Calculated properties

PBE+D3 run on hexavanadium tridecaoxide in C2/m finished: polycrystalline shear modulus G = 67.1 GPa, isotropic modulus of elasticity E = 178 GPa, isotropic Poisson ratio ν = 0.328, C11 = 285 GPa, C12 = 164 GPa, C13 = 95.1 GPa
revTPSS run on copper finished: polycrystalline shear modulus G = 65.5 GPa, isotropic modulus of elasticity E = 175 GPa, isotropic Poisson ratio ν = 0.334, C11 = 219 GPa, C12 = 153 GPa, C13 = 153 GPa [experiment: shear modulus = 48 GPa (fcc), Young's modulus = 125 GPa (annealed), Poisson's ratio = 0.35 (fcc), C11 = 170 GPa (fcc, single crystal, 298 K), C12 = 121 GPa (single crystal, 300 K)]
LAK run on rocksalt yttrium monosulfide in Fm-3m finished: polycrystalline shear modulus G = 45.2 GPa, isotropic modulus of elasticity E = 117 GPa, isotropic Poisson ratio ν = 0.295, C11 = 228 GPa, C12 = 29.2 GPa, C13 = 29.2 GPa [experiment: shear modulus = 48.9 GPa (from the elastic constants, on a single crystal), Young's modulus = 125.5 GPa (single crystal, isotropic average of ultrasonic single-crystal elastic constants), Poisson's ratio = 0.284 (single crystal, isotropic average of ultrasonic single-crystal elastic constants), C11 = 250 GPa, C12 = 20 GPa]
vdW-DF2 run on α-titanium silicon carbide finished: polycrystalline shear modulus G = 118 GPa, isotropic modulus of elasticity E = 285 GPa, isotropic Poisson ratio ν = 0.201, C11 = 315 GPa, C12 = 78.0 GPa, C13 = 84.3 GPa [experiment: shear modulus = 142 GPa (polycrystal), Young's modulus = 325 GPa, Poisson's ratio = 0.2 (polycrystal)]